According to r2SCAN, TaLuN2 [Fm-3m] has a formation energy of -0.57 eV/atom. According to r2SCAN+rVV10, GaInZnS4 [R3m] has a volume of 21.0 Å³/atom. According to r2SCAN, Zn3CuRh2U3 [P-62m] has a formation energy of -0.36 eV/atom. At the r2SCAN level, RuTiAgBaO6 [P4mm] shows a net magnetic moment of 0.00 μB/atom. According to r2SCAN, Y3Ni2 [Cmmm] has a shear modulus of 21 GPa and a Young's modulus of 57 GPa. According to r2SCAN+rVV10, GaAgCl6 [P2/c] has a net magnetic moment of 0.00 μB/atom. At the PBE0 level, K2ZnF4 [I4/mmm] shows a volume of 15.6 Å³/atom. As measured, it has a volume of 15.42 Å³/atom (diffraction). At the r2SCAN+U level, Co2AgF6 [P1] shows a density of 4.81 g/cm³ and an energy above competing phases of 32 meV/atom. According to HSE06, TlKRb2F6 [Fm-3m] has a formation energy of -2.50 eV/atom. At the r2SCAN level, Nb3Ti [Fm-3m] shows a formation energy of 0.04 eV/atom. At the r2SCAN level, palladium trifluoride [R-3c] shows a formation energy of -1.46 eV/atom. In experiments on Pd2F6 (R-3), the formation enthalpy is -967.4 kJ/mol (298.15 K, fluorine bomb calorimetry). According to HSE06, BiIr2SbS2 [P21] has a computed band gap of 1.40 eV. According to HSE06, indium selenide bromide [R3m] has a computed band gap of 2.34 eV. According to r2SCAN+rVV10, CsLi3Hg2S4 [P3m1] has a density of 5.15 g/cm³, an energy above competing phases of 80 meV/atom and a cohesive energy of 2.91 eV/atom. According to r2SCAN+U, iron orthotitanate [Imma] has a largest atomic moment of 3.44 μB, a magnetisation of 0.00 T and a lead of parallel spins over the best other order of -30 meV per magnetic atom. Measurements on Fe2TiO4 (phase not stated) find an ordered moment of 4.2 μB (for Fe, 4.2 K). Measurements on Fe2TiO4 (ulvöspinel, Fd-3m) find a saturation moment per atom of 0.029 μB (in a saturating field, approximate; weak net moment of a nominal antiferromagnet). According to r2SCAN+U, orthorhombic FeGaO3 [Pna21] has a net magnetic moment of 0.00 μB/atom. Measurements on FeGaO3 (Pna21) find a saturation moment per atom of 0.09 μB (orthorhombic Pc2_1n, ceramic, 5 K, vibrating sample magnetometry).